With MACE-MPA-0 (machine-learned potential), we obtain for In6GaSb7 (R3) a formation energy of -0.12 eV per atom.
Calculations on CuPtCo₃ (R3m) (under 2.5 GPa pressure) with DFT (PBEsol) yield a volume of 11.7 Å³ per atom.
With BEEF-vdW, we obtain for Fe₂RuCr (P4/mmm) (remark: doubtful) a volume of 12.4 Å³ per atom.
Calculations on Mo2ReSnS8 (Amm2) with r²SCAN+D3(BJ) yield a computed band gap of 0.00 eV.
With r2SCAN meta-GGA, we obtain for Pb3SnS4 (Pmn21) a formation energy of -0.61 eV per atom.
With optB86b-vdW, we obtain for Cu₇Pt₂ (Immm) (remark: doubtful: it includes the strain energy of another functional's geometry) a formation energy of -0.03 eV per atom.
Calculations on SnMnS₄ (P2/m) (spin-polarized, FM) with r²SCAN+rVV10 yield a density of states within about 0.4 eV of the Fermi level of 0.092 states/eV per atom, a spin polarisation near the Fermi level of 27.98 % and a largest spin moment on one atom of 3.243 μB.
With r2SCAN meta-GGA, we obtain for Na2SrSe2 (P-3m1) (+1% biaxial strain in the (11-20) plane) an electron effective mass of 0.25 electron masses.
Calculations on Ni₂PtSi₆ (I4/mmm) with WC yield a density of states within about 0.2 eV of the Fermi level of 0.299 states/eV per atom.
With vdW-DF-cx, we obtain for CsCdCO₃H (P-6m2) an electron effective mass of 0.32 electron masses.
As measured, CdS (F-43m) has a volume of 24.81 Å³/atom (diffraction). With CHGNet 0.3.0 (machine-learned potential), we obtain for zinc-blende CdS (F-43m) a volume of 26.2 Å³ per atom.
Calculations on ZnRu₄Sc₃ (R-3m) with HLE17 yield a density of states within about 0.2 eV of the Fermi level of 0.654 states/eV per atom.
With r²SCAN+D3(BJ), we obtain for Ga₂In₂P₃As (Pm) a volume of 23.3 Å³ per atom.
Calculations on Ni₃PdTi₂HfSb₄ (Pm) with r2SCAN meta-GGA yield an elastic Debye temperature of 292.8 K.
With r2SCAN meta-GGA, we obtain for RuTa₂ (C2/m) a density of states within about 0.2 eV of the Fermi level of 0.644 states/eV per atom.
Calculations on CaBa₂O₃ (P-3m1) with DFT (PBEsol) yield a shear modulus (Hill average) of 42.34 GPa, a Young's modulus (Hill average) of 109.0 GPa, an elastic constant C11 of 131.3 GPa, an elastic constant C12 of 59.27 GPa and an elastic constant C13 of 58.52 GPa.